Simulation summary

compound  symmetry  case  theory  remark  ionization potential [eV]  lab value
Cr2Si2TeS5  -  sheet  HSE  not the ground state; doubtful  5.96  -
In3AlGaN2Sb3  Cm  (010)-oriented surface, 8.0 Å thick layer  GGA-PBE  -  4.61  -
WS2 (tungsten(IV) sulfide)  P6_3/mmc  2D sheet, 2L  r²SCAN  -  5.45  WS2 (R3m): ionisation energy = 5.74 eV (film, 1 layer)
CdZn4S5  I-4m2  (100)-oriented surface, 3.9 Å thick layer  GGA-PBE  -  5.94  -
wurtzite AlN  P63mc  (10-10) surface, 8.1 Å film  PBE0@PBE  -  6.96  AlN (P63mc): ionisation energy = 9.5 eV (air-exposed epitaxial film, unchanged after sputter and anneal, synchrotron ARUPS)
LiCuH2  I-42d  (110)-oriented surface, 4.5 Å thick layer  PBE+D3(BJ)  -  4.20  -
Sc2O3 (scandium sesquioxide)  R-3c  (10-11)-oriented surface, 8.8 Å thick layer  HSE  -  6.60  -
CdZnSe2  P3m1  (11-20)-oriented surface, 8.3 Å thick layer  rev-vdW-DF2  -  5.98  -
CdSnSb2  R3m  (11-20)-oriented surface, 9.3 Å thick layer  GGA-PBE  -  4.51  -
orthorhombic barium dichloride  -  (010)-oriented surface, 7.0 Å thick layer  PBE0@PBE  -  8.46  -
orthorhombic germanium(II) sulfide  Pnma  2D sheet, 4L  rVV10  -  5.12  GeS (orthorhombic (GeS-type, Pnma)): ionisation energy = 5.7 eV (photoemission)
SnGeSTe  Cm  (010)-oriented surface, 6.3 Å thick layer  GGA-PBE  -  4.66  -
H2P2ZrO6  P-3m1  2D sheet, 1-layer-thick film  PBE+D3(BJ)  -  6.53  -
GeSiN2O  P2_1  (001)-oriented surface, 9.6 Å thick layer  GGA-PBEsol  -  6.52  -
ScInO3  R-3  (11-20)-oriented surface, 10.7 Å thick layer  GGA-PBEsol  -  6.41  -
In3AlGaN2As3  Cm  (010)-oriented surface, 7.8 Å thick layer  r²SCAN  -  5.24  -
CdZnS2  P3m1  (11-20)-oriented surface, 4.0 Å thick layer  LDA  -  6.51  -
LiZnSb (lithium zinc antimonide)  P6_3mc  (11-20)-oriented surface, 8.7 Å thick layer  GGA-PBEsol  -  4.03  -
BaSrTiSnO6  I-4  (100)-oriented surface, 8.5 Å thick layer  GGA-PBEsol  -  6.05  -
Cd5S3Te2  I-4m2  (100)-oriented surface, 8.8 Å thick layer  PBE+D4  -  5.28  -
CdHgSSe  R3m  (11-20) surface, 6.4 Å film  GGA-PBEsol  -  5.58  -
SnPtSe4  P2/m  sheet, 2 layers  rev-vdW-DF2  -  5.59  -
Ga2NP  R3m  (11-20)-oriented surface, 7.0 Å thick layer  MS2  -  5.51  -
Mg2SnSiN4  I-4  (100) surface, 11.8 Å film  PBE+D3  -  5.33  -
LiBeAs  P4/nmm  (100)-oriented surface, 11.3 Å thick layer  HSE06@PBE  -  4.52  -
CdAl2HfO6  P-3m1  (11-20)-oriented surface, 6.8 Å thick layer  HSE06@PBE  -  6.74  -
BiSbI6  P312  2D sheet, 2L  LDA  -  6.36  -
AlInO3  R3c  (11-20)-oriented surface, 5.2 Å thick layer  GGA-PBEsol  -  6.46  -
PbC2O4 (lead(II) oxalate)  P-1  2D sheet, 1-layer-thick film  HSE06@PBE  -  6.96  -
Ga6Te3SeS2  -  neutral v(S) in a sheet, 36-atom simulation cell  HSE  doubtful  5.69  -
GeSc2Te4  I-4m2  (100)-oriented surface, 5.8 Å thick layer  GGA-PBE  -  4.89  -
Cs2GeI6  Fm-3m  (111)-oriented surface, 6.5 Å thick layer  HSE06+D3(BJ)  -  6.16  -